Task: estimate the PBE+D3 result for BaBrI (F-43m, cubic) (with the lattice vectors of BaClI).
Answer: calculated smallest direct gap 4.103 eV
As measured, unstrained BaBrI (Pnma) has a band gap of 5.58 eV (measured exciton peak).

Task: estimate the DFT (r2SCAN) result for Mg5HgO6 (C2/m).
Answer: calculated smallest direct gap 2.473 eV

Q: What does DFT (LDA) give for Mo4Se3Te5 (P3m1)?
A: The calculated smallest direct gap is 0.952 eV.

Task: estimate the HSE06@PBE result for chalcopyrite zinc silicon arsenide (I-42d, tetragonal).
Answer: calculated smallest direct gap 1.760 eV
Measurements on it find a smallest direct gap of 2.12 eV (300 K, reflectance spectra).

Task: estimate the AM05 result for KBiZr2O6 (Pmm2) (at 5 GPa).
Answer: calculated smallest direct gap 3.446 eV

Task: estimate the hybrid DFT (HSE06) result for ordered CdS0.5Se0.5 (P-6m2, hexagonal) (+2.4% biaxial strain parallel to (0001)).
Answer: calculated smallest direct gap 0.619 eV

Task: estimate the DFT (PBEsol) result for AsGa3N4 (P3m1, trigonal) (with the lattice vectors of InGa3N4).
Answer: calculated smallest direct gap 0.943 eV

Q: What does DFT (PBEsol) give for ordered In0.5Al0.25Ga0.25N (P3m1, trigonal)?
A: The calculated smallest direct gap is 0.608 eV.

Q: What does DFT (PBE) give for low cristobalite (silica)?
A: The calculated smallest direct gap is 5.501 eV.
In the lab, SiO2 (P42/mnm) shows an optical gap of 8.75 eV (single crystal, 290 K, optical absorption threshold).

Task: estimate the HSE06@PBE result for chalcopyrite magnesium silicon nitride (under 2.5 GPa pressure).
Answer: calculated smallest direct gap 4.973 eV
In the lab, MgSiN2 (Pna21) shows a smallest direct gap of 6.35 eV (film, optical transmittance).

Task: estimate the DFT (PBEsol) result for the silver lanthanum oxide AgLaO2 (R-3m, rhombohedral).
Answer: calculated smallest direct gap 2.507 eV

Task: estimate the DFT (r2SCAN) result for α-PbO2-type tin dioxide.
Answer: calculated smallest direct gap 1.991 eV
Measurements on SnO2 (Pbcn) find a band gap of 3.74 eV (film, optical transmission).

Task: estimate the DFT (r2SCAN) result for a sheet of AlGa5Se6.
Answer: calculated smallest direct gap 2.481 eV

Task: estimate the DFT (PBEsol) result for layered lithium niobite (-1% biaxial strain parallel to (11-20)).
Answer: calculated smallest direct gap 1.571 eV

Task: estimate the PBE+D3(BJ) result for Mg4ZnCdO6 (Pm) (-0.5% biaxial strain in the (001) plane).
Answer: calculated smallest direct gap 2.528 eV

Task: estimate the r²SCAN0 result for gamma-germanium nitride (-1.5% biaxial strain parallel to (001)).
Answer: calculated smallest direct gap 4.375 eV

Q: What does WC give for gallium nitride (uniaxially strained by +2% along [1-100])?
A: The calculated smallest direct gap is 1.690 eV.
When unstrained GaN (wurtzite, P63mc) is measured, the band gap is 3.4 eV (at Γ).

Task: estimate the HSE06@PBE result for ordered GeSe0.375Te0.625 (Cm, monoclinic) (+1.5% biaxial strain parallel to (001)).
Answer: calculated smallest direct gap 0.731 eV

Task: estimate the hybrid DFT (HSE06) result for KNbO3 (P4mm) (-2.25% uniaxial strain along [110]).
Answer: calculated smallest direct gap 3.784 eV

Task: estimate the PBE+D3(BJ) result for a two-dimensional structure of magnesium iodide (+0.8% in-plane uniaxial strain perpendicular to the shortest lattice vector).
Answer: calculated smallest direct gap 4.085 eV

Task: estimate the DFT (LDA) result for ordered Sn0.125Ge0.875S0.25Se0.75 (Pm, monoclinic).
Answer: calculated smallest direct gap 0.795 eV

Task: estimate the DFT (r2SCAN) result for ordered In0.25Ga0.375Al0.375N (Pm, monoclinic) (Pm configuration, 43% heteroatomic pairs).
Answer: calculated smallest direct gap 1.418 eV

Q: What does hybrid DFT (HSE06) give for a two-dimensional structure of PTeAsSe2 (remark: doubtful: the step to a band edge, which was taken from another method's bands, may not hold here)?
A: The calculated smallest direct gap is 0.713 eV.

Task: estimate the DFT (LDA) result for tungsten disulfide (P6_3/mmc, hexagonal) (-1.2% biaxial strain parallel to (0001)).
Answer: calculated smallest direct gap 1.982 eV
Experimentally, unstrained WS2 (P63/mmc) has a smallest direct gap of 2.0 eV (300 K, A exciton transition energy, exciton binding not added).